Simulation summary

Formula  Space group  Case  Theory  Remark  Result  lab value
InSbTe3  -  2D form, biaxial in-plane strain ε = +1.6%  PBEsol  -  energy relative to the unstrained structure 3.032 meV atom⁻¹; average in-plane stress σ_2D (+ tensile, − compressive) 1.152 N/m  -
AgScO2  I41/amd  -  PBEsol  -  heat of formation -2.13 eV/atom  -
BeZn3S4  P3m1  (11-20)-plane biaxial strain: +1%  PBEsol  -  directionally averaged hole effective mass (harmonic mean) 0.508 m_e; energy relative to the unstrained structure 1.499 meV atom⁻¹; direction-averaged in-plane stress σ_ip (positive for tension) 1.503 GPa  -
Ni3TeP3Cl3  R3  +1.6% uniaxial strain along [0001]  PBE+D3(BJ)  -  theoretical energy gap 0.00 eV  -
LiAgGeO3  Pmm2  uniaxially strained by +1% along [001]  PBE  -  longest Ag bond length in the first coordination shell 2.509 Å; mean lateral strain ε_lat -0.179 %  -
cubic tungsten trioxide  -  -  PBEsol  -  lattice parameter a 3.808 Å; crystallographic density D_x 6.971 g cm⁻³; average nearest-neighbor distance ⟨d_NN⟩ 1.904 Å; shortest center-to-vertex distance in the W coordination polyhedron 1.904 Å; longest W bond length in the first coordination shell 1.904 Å  a = 3.772 Å (powder); WO3 (α): density = 7.29 g/cm³ (theoretical (fully dense) density)
ordered In0.5Ga0.5Sb  P3m1  -  PBEsol  doubtful  Hill-averaged shear modulus G_H 24.49 GPa; isotropic Young's modulus in the Voigt–Reuss–Hill (VRH) scheme 62.37 GPa; elastic stiffness constant C11 80.67 GPa; elastic stiffness constant C12 30.86 GPa; elastic stiffness constant C13 23.01 GPa; elastic stiffness constant C33 98.30 GPa  -
AlB3P4  Amm2  -  r2SCAN  -  theoretical minimum direct band gap 0.884 eV  -